{"compound": "hexagonal W3NbS8", "space_group": "P-6m2", "method": "PBE+D3(BJ)", "length of lattice vector a [Å]": 3.187, "lattice constant c [Å]": 24.08}
{"compound": "LaAg2", "space_group": "Imma", "system": "Mg substituting for Ag, 1 in 16", "method": "GGA-PBEsol", "mean density of states in a window of roughly ±0.4 eV centred on E_F [states/eV per atom]": 0.793}
{"compound": "tetragonal Zn3STe2", "space_group": "I-4m2", "method": "SevenNet-l3i5 (machine-learned potential)", "V/N [A^3/atom]": 26}
{"compound": "hexagonal ReHf3S8", "space_group": "P-6m2", "system": "In-on-Hf substitution (site 1 of 2), substitution level 1/9", "method": "PBE+D3(BJ)", "length of lattice vector a [Å]": 3.432, "lattice constant c [Å]": 23.81, "avg. dopant–NN distance (6 neighbors) [Å]": 2.636, "relative change in volume per atom [%]": -0.278}
{"compound": "rock-salt PbTe", "space_group": "Fm-3m", "system": "(001) surface, 9.8 Å film", "method": "RPBE", "electron affinity [eV]": 3.5, "lab value": "PbTe (Fm-3m): electron affinity = 4.6 eV"}
{"compound": "CuPt-ordered AlInP2", "method": "PET-OMAD-S (machine-learned potential)", "V/N [A^3/atom]": 23}
{"compound": "monoclinic MgCaCl4", "space_group": "C2/m", "method": "HSE06@PBE", "theoretical widest gap in the density of states around E_F [eV]": 6.507, "theoretical E_LUMO − E_HOMO [eV]": 6.507}
{"compound": "orthorhombic PdSr2O3", "space_group": "Immm", "method": "r²SCAN", "V/N [A^3/atom]": 15, "lab value": "volume = 15.05 Å³/atom (diffraction)"}
{"compound": "PbF2", "space_group": "Fm-3m", "system": "(111) surface, 10.2 Å film", "method": "HSE06@PBE", "theoretical E_g (direct) [eV]": 5.674, "lab value": "bulk PbF2 (CaF2 type, Fm-3m): band gap = 5.0 eV (approximate)"}
{"compound": "(100) tetragonal CuLaOSe surface", "space_group": "P4/nmm", "system": "thickness t = 8.1 Å", "method": "GGA-PBE", "theoretical band-gap energy [eV]": 1.4, "lab value": "bulk CuLaOSe (P4/nmm): band gap = 2.8 eV (powder, diffuse reflectance absorption edge)"}
{"compound": "(11-20) trigonal CuMgSrSb2 surface", "space_group": "P3m1", "system": "thickness t = 8.9 Å", "method": "GGA-PBEsol", "mean nearest-neighbor separation [Å]": 2.751, "slab thickness d between the centres of the outermost atoms [Å]": 7.218, "minimum distance between any two atoms [Å]": 2.608}
{"compound": "trigonal Sn4SSe7", "space_group": "P3m1", "system": "Te-on-Se substitution (site 5 of 7), substitution level 1/21", "method": "PBE0@PBE", "theoretical widest gap in the density of states around E_F [eV]": 1.549, "theoretical E_LUMO − E_HOMO [eV]": 1.549}